Simulation summary

compound & symmetry & case & observed & method & remark & result \\
\hline
BaAg2SnS4 & I222 & on the r2SCAN structure & optical gap = 1.77 eV (at room temperature, by diffuse reflectance, on a polycrystalline sample) & evGW0 & - & calculated band gap E$_g$ 1.90 eV \\
Ba2AgAuSb2 & P-6m2 & - & - & r2SCAN+rVV10 & - & principal component of the electric field gradient at the gold site 41.4 ×10²¹ V/m²; Au-site field-gradient asymmetry parameter 0.00; magnitude of e²qQ/h at the Au site 548 MHz; highest-frequency Au NQR line 274 MHz \\
MnKAs & P4/nmm, No. 129 & - & - & r2SCAN + SOC & - & μ$_{orb}$ of Mn (spins ∥ c) 0.017 μB; Mn orbital magnetic moment (spin quantization axis along a) 0.013 μB \\
CuYCaTeSe$_2$ & Cmcm, No. 63 & missing selenium atom & - & DD-RSH-CAM & further charges may be stable & ε(+2/+1) − E$_v$ 0.67 eV; E$_c$ − ε(+2/+1) 1.07 eV; ε(+1/0) − E$_v$ 0.94 eV; donor ionization energy (+1/0) 0.81 eV \\
AuCrSc₂C & P4/mmm, #123 & 197Au Mössbauer resonance & - & r²SCAN & - & ΔE$_Q$(Au) 1.79 mm/s; principal component of the electric field gradient at the gold site 16.9 ×10²¹ V/m²; Au-site field-gradient asymmetry parameter 0.00 \\
LaIrCuAl5 & Imm2 & - & - & r²SCAN & - & magnitude of e²qQ/h at the Ir site 44.5 MHz; highest-frequency Ir NQR line 22.9 MHz \\
AuPd$_2$Ti & Pmmn, No. 59 & 197Au Mössbauer spectrum & - & r²SCAN & - & ΔE$_Q$(Au) 2.15 mm/s; principal component of the electric field gradient at the gold site 19.6 ×10²¹ V/m²; Au-site field-gradient asymmetry parameter 0.47 \\
Mn$_3$GdBa$_4$O$_{12}$ & R$\bar{3}$m, No. 166 & - & - & HSE & - & calculated band gap E$_g$ 0.28 eV \\